Relaxed structures from a DFT study of interstitial P in PbZrO3 (Pbam)

They can include metastable forms and reference structures, such as a clean host or a free molecule. Learned potentials proposed many of the starting structures, and made any amorphous part.

A periodic cell (O48PPb16Zr16, net moment 1 μB), relaxed in HSE06:
81
Lattice="-5.9157 0 8.2202 5.9157 0 8.2202 0 11.8259 0" pbc="T T T"
O -0.214 8.999 1.718
O 0.187 2.851 1.873
Zr 1.418 4.507 2.028
Zr -1.423 7.401 2.031
Zr 1.49 10.373 2.118
O 0.002 5.95 2.158
O -0.021 0.009 2.406
Pb 0.938 1.747 4.052
O -1.47 1.778 4.095
O 1.629 4.204 4.095
Pb -1.855 4.441 4.06
Pb 1.784 7.381 4.103
O -1.654 7.763 4.092
O 0.959 9.708 4.055
Pb -1.254 10.369 4.069
P 2.961 0.003 4.752
O -2.95 5.913 5.748
O -0.04 11.817 5.818
O 2.968 5.909 5.9
O 0.013 5.954 6.037
Zr 1.367 10.271 6.116
O -2.948 11.823 6.143
Zr -1.559 1.46 6.185
Zr 1.42 4.49 6.153
Zr -1.45 7.37 6.161
Zr -4.357 10.383 6.187
O 0.19 2.832 6.326
O 3.182 3.094 6.316
O 2.717 8.728 6.303
O -2.766 3.096 6.412
O -3.168 8.726 6.398
O -0.256 8.998 6.437
O 2.966 11.823 6.424
O -1.191 1.203 8.25
O 4.803 1.234 8.207
Pb 1.176 1.533 8.181
Pb 4.137 4.382 8.161
O -4.127 4.745 8.208
O 1.787 4.742 8.201
O -1.79 7.103 8.207
O 4.126 7.102 8.201
Pb 1.775 7.456 8.17
Pb 4.737 10.31 8.185
O -4.724 10.63 8.249
O 1.113 10.6 8.204
Pb -4.681 1.529 8.277
Pb -1.767 4.325 8.268
Pb -4.154 7.513 8.27
Pb -1.236 10.319 8.279
O 0.216 2.838 9.938
O 3.148 3.104 10.016
O 2.771 8.74 10.015
O -2.757 3.084 10.101
O -3.156 8.759 10.106
O -0.184 8.986 10.096
O 2.956 0.007 10.248
Zr 4.351 1.469 10.213
Zr 1.419 4.442 10.249
Zr -1.422 7.336 10.247
Zr 1.563 10.37 10.212
Zr -1.492 1.467 10.337
O -2.962 0.011 10.386
O -0.011 5.885 10.376
O -2.958 5.919 10.52
O 0.019 0.004 10.625
O 2.957 5.92 10.634
Pb 1.25 1.469 12.281
O -0.961 2.13 12.276
O 1.653 4.077 12.311
Pb -1.787 4.469 12.306
Pb 1.854 7.408 12.302
O -1.627 7.634 12.316
Pb -0.937 10.084 12.276
O 1.47 10.062 12.315
O 0.053 0.033 14.04
Zr -1.37 1.569 14.336
O 0.006 5.904 14.258
Zr 1.452 4.469 14.379
Zr -1.419 7.347 14.376
O -0.202 9.017 14.54
O 0.238 2.857 14.667

A periodic cell (O48PPb16Zr16, charge -1), relaxed in HSE06:
81
Lattice="-5.9157 0 8.2202 5.9157 0 8.2202 0 11.8259 0" pbc="T T T"
O -0.211 9 1.736
O 0.129 2.902 1.793
Zr 1.4 4.498 2.031
Zr -1.424 7.409 2.026
Zr 1.492 10.378 2.132
O 0.004 5.963 2.167
O -0.014 0.026 2.406
O -1.635 1.733 4.099
Pb 0.965 1.708 4.095
O 1.647 4.267 4.098
Pb -1.863 4.435 4.068
Pb 1.799 7.371 4.103
O -1.667 7.784 4.095
O 0.951 9.703 4.061
Pb -1.274 10.359 4.08
P 2.964 -0.001 4.682
O -2.948 5.911 5.73
O -0.032 0.028 5.812
O 2.971 5.905 5.93
O 0.012 5.965 6.036
Zr 1.403 10.308 6.09
Zr -1.572 1.472 6.182
Zr 1.41 4.491 6.161
Zr -1.445 7.383 6.168
Zr -4.344 10.373 6.184
O -2.944 11.82 6.211
O 0.161 2.858 6.344
O 3.166 3.083 6.318
O 2.729 8.733 6.297
O -2.774 3.106 6.436
O -3.165 8.712 6.418
O -0.253 9.015 6.426
O 2.968 11.821 6.426
Pb 4.137 4.359 8.15
O 4.797 1.205 8.191
Pb 1.183 1.505 8.18
O 1.773 4.749 8.207
O -4.137 4.754 8.205
O -1.785 7.095 8.205
O 4.137 7.099 8.207
Pb 1.771 7.481 8.161
Pb 4.731 10.341 8.182
O 1.122 10.626 8.188
O -1.184 1.208 8.262
Pb -4.704 1.527 8.272
Pb -1.779 4.329 8.297
Pb -4.147 7.511 8.296
Pb -1.212 10.325 8.273
O -4.729 10.623 8.261
O 0.212 2.838 9.956
O 3.137 3.102 9.991
O 2.779 8.739 9.992
O -0.126 8.932 10.014
O -2.778 3.073 10.115
O -3.139 8.764 10.125
O 2.958 0.006 10.189
Zr 4.351 1.477 10.229
Zr 1.42 4.435 10.245
Zr -1.404 7.346 10.25
Zr 1.564 10.366 10.228
O -2.961 0.01 10.35
Zr -1.493 1.462 10.351
O -0.011 5.873 10.383
O -2.954 5.913 10.48
O 0.013 11.812 10.624
O 2.958 5.919 10.659
Pb 1.269 1.484 12.291
O -0.953 2.134 12.282
O 1.665 4.055 12.314
Pb -1.804 4.493 12.303
Pb 1.861 7.421 12.312
O -1.646 7.567 12.318
Pb -0.964 10.125 12.315
O 1.639 10.103 12.318
O 0.047 11.822 14.031
Zr -1.407 1.534 14.31
O 0.009 5.897 14.257
Zr 1.446 4.458 14.386
Zr -1.41 7.348 14.384
O -0.173 8.991 14.558
O 0.233 2.842 14.654

A periodic cell (O48PPb16Zr16, charge -2, net moment 1 μB), relaxed in HSE06:
81
Lattice="-5.9157 0 8.2202 5.9157 0 8.2202 0 11.8259 0" pbc="T T T"
O -0.197 8.976 1.812
O 0.572 2.399 1.927
Zr -1.465 1.557 2.073
Zr 1.316 4.389 2.077
P -1.441 4.492 2.113
O 0.341 6.314 2.17
O -0.041 11.711 2.457
Pb 1.23 1.461 3.994
Pb 1.725 7.309 3.969
O -1.237 1.802 4.137
O 1.328 4.129 4.128
O -1.674 7.589 4.113
O 1.319 9.987 4.128
Pb -1.149 10.415 4.108
Pb -1.453 4.308 4.773
O 2.989 5.862 5.79
O -0.015 11.783 5.863
O -3.002 5.93 5.96
O 3.068 11.712 5.985
O -2.915 11.775 5.988
O 0.032 5.968 6.107
Zr -1.506 1.405 6.223
Zr 4.358 1.451 6.162
Zr 1.476 4.457 6.177
Zr -1.427 7.409 6.216
Zr -4.342 10.345 6.214
Zr 1.572 10.347 6.159
O -2.945 2.919 6.278
O 2.945 2.892 6.286
O -3.116 8.749 6.333
O 2.848 8.781 6.402
O -0.173 8.998 6.419
O 0.054 2.932 6.548
Pb 4.358 4.573 7.684
Pb -4.661 1.492 8.125
O 4.749 1.282 8.229
O 1.782 4.697 8.213
O 4.199 7.042 8.195
O -1.776 7.15 8.249
Pb -1.075 10.281 8.22
O -4.639 10.637 8.247
O 1.222 10.631 8.219
O -1.332 1.146 8.251
Pb 1.273 1.696 8.327
O -4.42 4.626 8.26
Pb -4.227 7.308 8.37
Pb 1.737 7.481 8.374
Pb 4.627 10.249 8.413
Pb -1.421 4.357 8.569
O 2.967 8.957 9.848
O 0.057 2.971 9.893
O -0.059 8.904 10.022
O 2.724 2.667 10.094
O -2.716 3.155 10.213
O -3.165 8.667 10.152
Zr -1.523 1.42 10.3
Zr 1.648 4.509 10.295
O -0.231 5.692 10.293
Zr 4.405 7.318 10.302
Zr -1.402 7.405 10.275
Zr -4.386 10.333 10.3
Zr 1.615 10.437 10.297
O 2.383 6.479 10.443
O 3.115 11.769 10.405
O -3.005 0.027 10.474
O 0.058 0.05 10.548
O -2.979 5.857 10.629
Pb -1.629 4.491 12.088
O -1.264 1.777 12.326
O 1.471 4.229 12.312
O -1.538 7.664 12.308
O 1.369 10.027 12.314
Pb 1.192 1.604 12.447
Pb 1.721 7.394 12.549
Pb -1.059 10.376 12.485
O 0.059 0.013 14.028
O 0.03 5.974 14.284
Zr 1.462 4.448 14.406
Zr -1.462 7.444 14.352
O 0.136 2.827 14.502
O -0.18 9.037 14.519

A periodic cell (O48PPb16Zr16, charge -3), relaxed in HSE06:
81
Lattice="-5.9157 0 8.2202 5.9157 0 8.2202 0 11.8259 0" pbc="T T T"
P 0.006 0.003 0.012
O 0.217 2.823 1.83
O -0.217 9.008 1.839
Zr 1.418 4.501 2.075
O 0.007 5.913 2.082
Zr -1.397 7.32 2.072
O 0.006 0.006 2.802
O -1.269 1.834 4.101
Pb -1.789 4.114 4.113
O 1.613 4.353 4.098
O -1.624 7.464 4.097
Pb 1.793 7.727 4.113
O 1.271 10 4.101
Pb 1.159 1.473 4.207
Pb -1.146 10.376 4.195
O 0.003 0.001 5.833
O 3.207 3.119 6.029
O -3.208 8.692 6.042
O -2.995 0.027 6.051
O -2.766 3.084 6.085
Zr 1.433 4.5 6.144
Zr -1.42 7.343 6.14
O 2.789 8.757 6.061
O 3 11.806 6.05
Zr -1.527 1.463 6.179
O 2.946 5.903 6.207
Zr 1.536 10.366 6.18
Zr 4.491 1.4 6.291
O 0.225 2.796 6.262
O -2.916 5.904 6.269
O -0.004 5.909 6.309
O -0.21 9.028 6.262
Zr -4.487 10.431 6.295
O -1.285 1.373 8.221
Pb 1.282 1.755 8.203
Pb -4.211 1.916 8.2
O 3.847 1.928 8.233
O 1.732 4.203 8.213
Pb 4.113 4.205 8.22
O -4.191 4.433 8.227
O 4.2 7.388 8.23
Pb -4.11 7.627 8.193
O -1.723 7.622 8.213
O -3.837 9.903 8.236
Pb 4.223 9.908 8.199
Pb -1.274 10.079 8.215
O 1.297 10.456 8.222
Pb -1.791 4.58 8.38
Pb 1.755 7.299 8.502
O 0.022 5.931 10.029
O -2.871 5.857 10.128
O 2.882 5.967 10.13
O -0.183 9.002 10.139
Zr 4.504 1.398 10.172
O 0.191 2.827 10.153
Zr -4.49 10.436 10.174
Zr -1.525 1.442 10.279
O -2.736 3.104 10.277
Zr 1.441 4.443 10.322
Zr -1.442 7.379 10.326
O 2.718 8.707 10.265
Zr 1.529 10.404 10.284
O -2.995 0.02 10.396
O 3.192 3.155 10.432
O -3.178 8.686 10.443
O 3.011 11.804 10.402
O 0.006 0.001 10.604
Pb 1.146 1.479 12.311
O -1.283 1.824 12.338
O 1.575 4.406 12.342
O -1.539 7.436 12.342
O 1.298 9.998 12.339
Pb -1.145 10.337 12.317
Pb -1.796 4.126 12.409
Pb 1.795 7.698 12.41
O 0.004 0 13.651
Zr 1.443 4.534 14.39
O 0.012 5.924 14.401
Zr -1.452 7.292 14.397
O 0.224 2.811 14.595
O -0.213 9.026 14.603

A periodic cell (O48PPb16Zr16, charge +5), relaxed in DD-RSH-CAM with forces of up to 0.11 eV/Å left:
81
Lattice="-5.9157 0 8.2202 5.9157 0 8.2202 0 11.8259 0" pbc="T T T"
O -0.006 8.919 1.783
O 0.239 2.776 2.013
O -0.04 5.885 2
Zr 1.464 10.511 2.044
Zr 1.438 4.475 2.077
Zr -1.435 7.439 2.094
O -0.001 11.773 2.374
Pb -1.891 4.324 3.807
Pb 1.146 1.685 4.027
O -1.292 1.596 4.096
O 1.691 4.089 4.095
O -1.488 7.75 4.118
O 1.574 10.024 4.06
Pb -1.401 10.68 4.105
Pb 1.745 7.451 4.246
O -2.878 5.716 5.81
O 3.018 5.869 5.885
Zr -1.441 6.969 5.884
O 0.181 5.973 5.968
O 3.183 11.755 5.984
Zr -1.536 1.56 6.112
Zr 1.48 4.431 6.123
Zr 4.408 7.403 6.14
Zr 1.719 10.533 6.062
O -2.82 11.747 6.09
O 0.009 11.663 6.05
O 0.214 2.807 6.22
Zr -4.449 10.538 6.187
O 3.177 3.092 6.302
O 2.604 8.652 6.267
O -2.863 3.008 6.351
O -3.369 8.687 6.844
O -1.003 8.765 7.142
P -2.311 8.456 7.899
O 4.772 1.295 8.202
Pb -4.69 1.615 8.194
O -1.191 1.558 8.209
Pb 1.228 1.891 8.229
Pb -1.862 4.193 8.178
O 1.688 4.374 8.204
Pb 4.068 4.408 8.188
O -4.22 4.627 8.206
Pb -4.952 6.966 8.243
O -2.083 6.964 8.175
O 4.311 7.352 8.196
Pb 4.772 10.199 8.237
O 1.376 10.265 8.192
O -4.808 10.79 8.198
Pb -0.934 11.014 8.225
Pb 1.674 7.815 8.268
O -2.612 9.033 9.272
O 3.184 3.078 10.149
O -2.745 3.17 10.107
Zr 4.413 1.465 10.2
O 0.248 2.821 10.153
O 2.817 8.722 10.187
O -2.97 0.093 10.288
Zr -1.562 1.528 10.317
Zr 1.386 4.524 10.257
Zr 1.569 10.455 10.287
O -0.079 5.876 10.416
Zr -1.422 7.288 10.397
O 0.076 8.735 10.366
O 0.038 11.814 10.408
O 2.993 5.876 10.473
O 3.084 11.756 10.464
O -3.047 6.016 10.624
Pb 1.541 7.704 11.99
Pb 1.166 1.653 12.207
O -1.277 1.823 12.299
O 1.638 4.11 12.275
Pb -1.83 4.372 12.33
O -1.757 7.768 12.299
O 1.541 10.053 12.363
Pb -1.152 10.371 12.449
O 0.08 0.073 13.99
Zr 1.4 4.444 14.301
Zr -1.455 1.532 14.372
O 0.033 6 14.424
O -0.292 9.123 14.423
O 0.187 2.85 14.505

A periodic cell (O48PPb16Zr16, charge +4, net moment 1 μB), relaxed in DD-RSH-CAM:
81
Lattice="-5.9157 0 8.2202 5.9157 0 8.2202 0 11.8259 0" pbc="T T T"
O 0.217 2.759 2.036
Zr 1.341 4.553 1.992
O -0.168 8.992 1.95
Zr -1.431 7.342 2.052
O -0.094 11.814 2.182
O -0.094 5.858 2.332
Pb 1.477 1.578 3.789
Pb -1.057 10.186 3.868
O 1.78 4.028 4.025
Pb -1.793 4.479 3.997
O -1.76 1.75 4.139
Pb 1.859 7.341 4.09
O -1.621 7.728 4.119
O 1.294 10.149 4.079
O 2.923 5.941 5.762
O -3.039 5.974 5.873
Zr -1.287 1.355 6.015
O -0.085 11.697 6.033
O -3.126 0.218 6.084
Zr 4.361 1.475 6.077
Zr 1.436 4.348 6.096
Zr -1.391 7.402 6.119
Zr 1.55 10.313 6.12
O 0.086 2.852 6.161
O -0.032 5.86 6.17
Zr -4.275 10.388 6.166
O 2.84 0.095 6.252
O 3.168 3.179 6.298
O 2.838 8.772 6.327
O -3.038 8.817 6.399
O -0.07 8.907 6.439
O -2.801 3.108 6.872
Pb -5.151 1.095 8.221
Pb 1.761 1.107 8.219
O -1.669 1.453 8.217
O 4.36 1.578 8.218
P -2.898 2.393 8.217
Pb 4.103 4.181 8.218
O 1.609 4.586 8.217
O -4.552 4.751 8.218
Pb -0.966 4.864 8.217
O -1.705 7.125 8.218
O 4.231 7.266 8.219
Pb -4.019 7.51 8.219
Pb 1.794 7.526 8.22
Pb 4.744 10.037 8.221
Pb -1.064 10.159 8.22
O -4.689 10.515 8.218
O 1.288 10.571 8.218
O -2.801 3.109 9.563
O -3.034 8.82 10.035
O -0.069 8.905 9.995
O 3.169 3.18 10.137
O 2.84 8.774 10.106
O 2.838 0.096 10.185
O 0.087 2.85 10.272
Zr 1.436 4.348 10.34
O -0.034 5.856 10.263
Zr -1.392 7.4 10.318
Zr 1.549 10.312 10.317
Zr -4.274 10.388 10.27
O -3.128 0.22 10.35
Zr -1.287 1.355 10.42
Zr 4.36 1.475 10.36
O -0.087 11.696 10.4
O -3.041 5.978 10.562
O 2.922 5.942 10.674
O -1.759 1.749 12.297
O -1.619 7.727 12.317
O 1.778 4.028 12.409
Pb -1.793 4.481 12.442
Pb 1.859 7.339 12.352
O 1.293 10.148 12.356
Pb -1.058 10.186 12.569
Pb 1.476 1.573 12.651
O -0.092 5.859 14.105
O -0.093 11.815 14.251
O 0.216 2.759 14.4
Zr 1.341 4.552 14.444
Zr -1.431 7.343 14.386
O -0.169 8.993 14.485

A periodic cell (O48PPb16Zr16, charge +3), relaxed in DD-RSH-CAM:
81
Lattice="-5.9157 0 8.2202 5.9157 0 8.2202 0 11.8259 0" pbc="T T T"
O 0.223 2.735 2.013
Zr 1.371 4.552 1.982
O -0.161 8.974 1.965
Zr -1.429 7.33 2.059
O -0.097 5.836 2.309
O -0.14 11.764 2.32
Pb 1.476 1.574 3.818
Pb -1.783 4.43 3.943
Pb -1.06 10.222 3.895
O 1.77 4.047 4.013
O -1.762 1.752 4.134
Pb 1.875 7.355 4.059
O -1.63 7.683 4.12
O 1.308 10.112 4.093
O 2.911 5.955 5.788
O -3.057 5.999 5.92
Zr -1.295 1.373 6.026
O -0.115 11.683 6.002
O -3.151 0.227 6.099
Zr 4.364 1.457 6.098
O 0.141 2.818 6.122
Zr 1.443 4.364 6.086
Zr -1.387 7.393 6.117
Zr 1.55 10.325 6.127
O 2.808 0.12 6.213
O 3.213 3.23 6.196
O -0.029 5.853 6.178
Zr -4.292 10.386 6.16
O 2.847 8.791 6.348
O -3.037 8.819 6.361
O -0.067 8.897 6.449
O -2.713 3.152 6.869
Pb -5.129 1.138 8.222
Pb 1.727 1.191 8.219
O -1.62 1.478 8.217
O 4.061 1.685 8.218
P -2.905 2.4 8.216
Pb 4.086 4.16 8.219
O 1.636 4.482 8.217
O -4.553 4.715 8.218
Pb -0.985 4.859 8.217
O -1.702 7.144 8.218
O 4.255 7.311 8.219
Pb -4.018 7.554 8.216
Pb 1.806 7.578 8.22
Pb 4.776 10.005 8.221
Pb -1.06 10.159 8.22
O -4.654 10.389 8.218
O 1.283 10.561 8.218
O -2.712 3.152 9.564
O -0.067 8.896 9.986
O -3.035 8.821 10.073
O 2.849 8.793 10.086
O 2.805 0.121 10.225
O 3.214 3.232 10.239
O -3.154 0.229 10.334
Zr 4.363 1.458 10.339
O 0.141 2.817 10.311
O -0.03 5.85 10.255
Zr -1.389 7.392 10.32
Zr 1.55 10.325 10.309
Zr -4.292 10.386 10.277
Zr -1.296 1.374 10.409
Zr 1.443 4.363 10.351
O -0.117 11.682 10.431
O -3.058 6 10.518
O 2.909 5.956 10.647
O -1.76 1.749 12.302
O -1.629 7.684 12.317
O 1.306 10.113 12.342
O 1.768 4.048 12.421
Pb 1.875 7.353 12.382
Pb -1.782 4.433 12.496
Pb -1.06 10.222 12.54
Pb 1.476 1.57 12.622
O -0.097 5.837 14.128
O -0.137 11.766 14.117
O 0.223 2.734 14.425
Zr -1.429 7.332 14.379
Zr 1.37 4.551 14.455
O -0.162 8.974 14.47

A periodic cell (O48PPb16Zr16, charge +2, net moment 1 μB), relaxed in DD-RSH-CAM:
81
Lattice="-5.9157 0 8.2202 5.9157 0 8.2202 0 11.8259 0" pbc="T T T"
O -0.071 8.868 1.93
O 0.262 2.751 1.992
Zr 1.429 4.476 2.034
Zr -1.384 7.265 1.996
O 0.002 11.738 2.041
O -0.066 5.781 2.134
Pb -1.426 10.191 3.337
Pb -1.865 4.441 3.937
Pb 1.135 1.739 4.014
O -1.219 1.627 4.08
O 1.631 4.068 4.088
Pb 1.873 7.461 4.142
O -1.652 7.567 4.066
O 1.438 10.126 4.102
O -2.977 5.838 5.806
O 2.945 5.847 5.784
O -3.146 0.353 6.047
Zr -1.565 1.628 6.145
Zr 1.405 4.45 6.143
O 0.002 5.87 6.054
Zr -1.516 7.174 6.119
P -1.239 10.296 6.115
Zr 1.729 10.36 6.119
Zr -4.153 10.455 6.123
O -0.201 11.494 6.115
O 3.057 11.776 6.122
O 0.286 2.709 6.202
O 3.241 3.08 6.204
O -3.222 8.575 6.211
O 2.749 8.649 6.179
O -0.303 9.033 6.216
O -2.71 3.186 6.261
Pb 4.958 10.322 7.941
O -1.236 1.464 8.176
O 4.728 1.52 8.182
Pb -4.707 1.626 8.2
Pb 4.077 4.188 8.199
O 1.745 4.394 8.178
O -4.2 4.451 8.193
O -1.771 7.141 8.183
O 4.148 7.256 8.183
Pb -4.122 7.699 8.205
O 1.469 10.142 8.168
O -4.523 10.251 8.155
Pb 1.103 1.643 8.29
Pb -1.832 4.329 8.306
Pb 1.787 7.734 8.272
Pb -1.448 10.354 8.911
O -3.018 8.799 10.045
O 0.211 2.788 10.091
O -2.762 3.059 10.134
O 3.182 3.059 10.133
Zr 4.411 1.459 10.236
Zr 1.403 4.472 10.243
O 2.845 8.738 10.241
O -0.091 8.89 10.213
Zr 1.533 10.411 10.197
O -2.872 11.77 10.194
O 0.005 11.762 10.169
Zr -1.509 1.505 10.288
O -0.036 5.832 10.297
Zr -1.407 7.29 10.255
Zr -4.376 10.381 10.334
O 3.018 11.789 10.309
O 2.963 5.844 10.492
O -2.97 5.877 10.535
O -1.195 1.592 12.305
O 1.635 4.062 12.281
O -1.659 7.617 12.303
Pb 1.863 7.566 12.276
O 1.401 10.155 12.318
Pb 1.237 1.671 12.402
Pb -1.859 4.415 12.397
Pb -0.989 10.108 12.533
Zr -1.482 1.447 14.341
O -0.068 5.792 14.252
O 0.33 2.691 14.399
Zr 1.424 4.464 14.351
Zr -1.417 7.258 14.377
O -0.203 8.928 14.394
O -0.013 11.634 14.365

A periodic cell (O48PPb16Zr16, charge +1), relaxed in DD-RSH-CAM:
81
Lattice="-5.9157 0 8.2202 5.9157 0 8.2202 0 11.8259 0" pbc="T T T"
O -0.224 9.007 1.933
O 0.142 2.83 2.003
Zr 1.42 4.532 2.015
O 0.005 5.978 2.072
Zr -1.434 7.388 2.06
O -0.016 11.795 2.312
Pb -1.529 4.28 3.493
Pb -1.086 10.403 4.009
Pb 1.116 1.685 4.096
O -1.327 1.783 4.077
O 1.504 4.274 4.133
O -1.755 7.529 4.093
O 1.299 10.019 4.09
Pb 1.717 7.596 4.272
O 0 11.788 5.785
O -2.976 0.014 6.046
O 0.207 6.37 5.998
O 2.971 5.757 6.15
O 3.014 11.749 6.066
Zr -1.443 1.315 6.169
Zr 4.379 1.372 6.187
O 0.284 2.645 6.226
O 3.168 3.029 6.202
P -1.599 4.438 6.154
Zr 1.096 4.581 6.168
O -2.69 5.637 6.201
Zr -1.403 7.578 6.178
O -3.257 8.657 6.18
O 2.66 8.67 6.16
Zr -4.359 10.402 6.186
Zr 1.529 10.394 6.17
O -2.585 3.175 6.328
O -0.266 9.156 6.262
Pb 3.889 4.388 8.038
O -1.204 1.277 8.218
O 4.736 1.404 8.2
O -4.448 4.286 8.202
O 1.531 4.346 8.167
O -1.709 7.472 8.211
O 4.183 7.555 8.205
Pb 4.78 10.082 8.244
O -4.691 10.333 8.206
O 1.233 10.415 8.22
Pb 1.182 1.809 8.264
Pb -4.707 1.875 8.342
Pb 1.779 7.509 8.386
Pb -4.058 7.559 8.383
Pb -1.125 10.24 8.38
Pb -1.495 4.441 8.925
O 0.057 2.926 10.091
O 2.969 2.947 10.061
O 2.889 5.935 10.087
O -3.15 8.753 10.132
Zr 4.344 1.408 10.231
O -2.992 5.92 10.206
O -0.055 5.898 10.217
O 2.697 8.718 10.231
O -0.179 8.983 10.16
Zr -1.565 1.413 10.304
O -2.925 2.957 10.253
Zr -1.446 7.427 10.335
Zr -4.373 10.417 10.282
Zr 1.53 10.446 10.283
O -2.936 11.777 10.333
Zr 1.442 4.485 10.362
O 3.025 11.746 10.367
O -0.007 11.802 10.519
O -1.289 1.699 12.336
O 1.673 4.278 12.343
O -1.713 7.526 12.34
Pb 1.804 7.721 12.297
O 1.318 10.036 12.332
Pb 1.087 1.575 12.441
Pb -1.107 10.336 12.451
Pb -2.007 4.278 12.64
O 0.02 11.793 14.034
O -0.039 5.913 14.341
O 0.257 2.796 14.377
Zr 1.305 4.501 14.381
Zr -1.469 7.377 14.381
O -0.281 9.034 14.426

A periodic cell (O48PPb16Zr16, net moment 1 μB), relaxed in DD-RSH-CAM:
81
Lattice="-5.9157 0 8.2202 5.9157 0 8.2202 0 11.8259 0" pbc="T T T"
O -0.246 9.003 1.767
O 0.209 2.859 1.906
Zr 1.413 4.54 2.032
Zr -1.427 7.376 2.029
O -0.001 5.953 2.136
Zr 1.495 10.4 2.104
O -0.019 0.01 2.345
O 0.978 9.749 4.048
Pb -1.22 10.291 4.045
O -1.433 1.766 4.096
Pb 0.948 1.792 4.055
O 1.651 4.216 4.094
Pb -1.888 4.387 4.057
Pb 1.82 7.466 4.099
O -1.664 7.746 4.092
P 2.96 0.004 4.796
O -2.952 5.916 5.792
O 2.965 5.912 5.949
O -0.042 11.813 5.886
O -2.95 0 6.137
Zr 1.416 4.522 6.15
O 0.007 5.952 6.06
Zr 1.359 10.286 6.125
Zr -1.56 1.435 6.171
Zr -1.45 7.347 6.161
Zr -4.356 10.41 6.172
O 0.213 2.837 6.294
O 3.212 3.107 6.276
O -3.184 8.728 6.346
O 2.691 8.719 6.264
O 2.964 0 6.448
O -2.747 3.098 6.361
O -0.269 9.001 6.387
O -1.21 1.337 8.245
O 4.782 1.369 8.215
Pb 1.137 1.623 8.173
Pb 4.096 4.301 8.165
O -4.141 4.611 8.211
O 1.777 4.624 8.198
O -1.777 7.237 8.21
O 4.136 7.219 8.198
Pb 1.816 7.539 8.172
Pb 4.777 10.219 8.176
O -4.704 10.497 8.243
O 1.134 10.464 8.213
Pb -4.728 1.64 8.28
Pb -1.806 4.232 8.265
Pb -4.115 7.61 8.266
Pb -1.19 10.205 8.283
O 0.248 2.835 9.991
O -2.734 3.088 10.145
O 3.169 3.106 10.07
O 2.749 8.737 10.066
O -3.179 8.755 10.146
O -0.208 8.979 10.126
Zr 4.353 1.447 10.229
Zr 1.422 4.469 10.247
Zr 1.562 10.391 10.229
O 2.957 0.007 10.251
Zr -1.497 1.438 10.323
Zr -1.418 7.303 10.252
O -2.961 0.009 10.391
O -0.007 5.884 10.353
O -2.957 5.918 10.466
O 0.019 0.004 10.564
O 2.958 5.918 10.592
Pb 1.217 1.548 12.254
O -0.98 2.09 12.269
O 1.664 4.094 12.31
Pb -1.824 4.38 12.299
Pb 1.886 7.464 12.308
O -1.65 7.622 12.315
Pb -0.949 10.041 12.28
O 1.434 10.072 12.315
O 0.051 0.033 14.106
Zr -1.362 1.556 14.345
O 0.008 5.901 14.28
Zr 1.452 4.49 14.379
Zr -1.415 7.314 14.372
O -0.221 9.007 14.508
O 0.256 2.85 14.616

A periodic cell (O48PPb16Zr16, charge -1), relaxed in DD-RSH-CAM:
81
Lattice="-5.9157 0 8.2202 5.9157 0 8.2202 0 11.8259 0" pbc="T T T"
O 0.152 2.913 1.812
O -0.253 9.011 1.791
Zr 1.395 4.534 2.038
Zr -1.434 7.379 2.021
O 0.002 5.967 2.143
Zr 1.497 10.407 2.112
O -0.006 0.031 2.349
Pb -1.242 10.273 4.047
O -1.593 1.736 4.099
Pb 0.974 1.731 4.107
O 1.669 4.271 4.096
Pb -1.888 4.378 4.068
Pb 1.833 7.461 4.096
O -1.675 7.768 4.094
O 0.971 9.744 4.052
P 2.96 0.001 4.751
O -2.951 5.914 5.767
O -0.032 0.03 5.871
O 2.966 5.909 5.983
O 0 5.957 6.059
Zr 1.391 10.324 6.106
O -2.949 0 6.199
Zr -1.576 1.445 6.168
Zr 1.408 4.526 6.152
Zr -1.452 7.354 6.166
Zr -4.34 10.403 6.169
O 0.197 2.855 6.313
O 3.201 3.098 6.28
O 2.701 8.726 6.262
O -2.751 3.112 6.379
O -3.183 8.711 6.361
O -0.268 9.011 6.378
O 2.963 0.001 6.466
O 4.774 1.336 8.199
Pb 1.134 1.6 8.169
Pb 4.103 4.288 8.157
O -4.142 4.625 8.207
O 1.767 4.629 8.201
O -1.781 7.222 8.205
O 4.144 7.216 8.201
Pb 1.806 7.557 8.166
Pb 4.78 10.245 8.169
O 1.147 10.493 8.197
O -1.212 1.35 8.258
Pb -4.758 1.645 8.28
Pb -1.812 4.241 8.29
Pb -4.114 7.604 8.286
Pb -1.157 10.201 8.282
O -4.701 10.481 8.257
O 0.253 2.829 10.015
O 3.158 3.104 10.043
O 2.757 8.735 10.043
O -0.153 8.925 10.029
O 2.959 0.005 10.2
Zr 4.35 1.451 10.242
O -2.75 3.079 10.16
Zr 1.429 4.467 10.24
O -3.167 8.757 10.164
Zr 1.566 10.391 10.242
Zr -1.498 1.432 10.331
Zr -1.402 7.31 10.258
O -2.958 0.006 10.367
O -2.952 5.911 10.422
O -0.008 5.872 10.358
O 2.961 5.916 10.62
O 0.009 11.807 10.567
Pb 1.239 1.574 12.259
O -0.972 2.092 12.273
O 1.673 4.072 12.312
Pb -1.84 4.395 12.294
Pb 1.885 7.483 12.318
O -1.669 7.566 12.317
Pb -0.974 10.104 12.327
O 1.6 10.099 12.319
O 0.039 11.813 14.091
Zr -1.395 1.519 14.327
O 0.014 5.896 14.279
Zr 1.453 4.484 14.384
Zr -1.408 7.311 14.374
O -0.203 8.988 14.528
O 0.257 2.837 14.604
